DFT results

HSE06 run on delafossite YCuO2 (space group R-3m) finished: mean atomic volume = 15.3 Å³/atom
rVV10 run on Nb2SnS3Se3 (space group P3m1) finished: mean atomic volume = 22.5 Å³/atom
LDA run on ordered Si0.25Ge0.75 (space group Imm2) finished: mean atomic volume = 21.2 Å³/atom
HISS run on rock-salt InN, ε_[111] = -1%, uniaxial finished: mean atomic volume = 12.1 Å³/atom; vs experiment: unstrained InN (P63mc): volume = 15.39 Å³/atom (diffraction)
r²SCAN+D4 run on fluorite CdF2 finished: mean atomic volume = 12.9 Å³/atom; vs experiment: volume = 13.03 Å³/atom (diffraction)
PBEsol run on V4WFe (space group Cmmm) finished: mean atomic volume = 12.8 Å³/atom
PBEsol run on NaIrTe2 (space group P63/mmc) finished: mean atomic volume = 25.7 Å³/atom
PBEsol run on TiSnS3Se (space group C2/m) finished: mean atomic volume = 21.8 Å³/atom
r2SCAN run on ordered Ga0.5Al1.5NSb (space group Cmm2) finished: mean atomic volume = 18.8 Å³/atom
HSE12 run on CaZn2AlGa (space group F222) finished: mean atomic volume = 19.3 Å³/atom
r2SCAN run on Ti3CuZn2 (space group P4/mmm) finished: mean atomic volume = 15.0 Å³/atom
LDA run on TiP-type ZrAs, under 5 GPa finished: mean atomic volume = 18.9 Å³/atom; vs experiment: ZrAs (P63/mmc) at ambient pressure: volume = 20.16 Å³/atom (diffraction)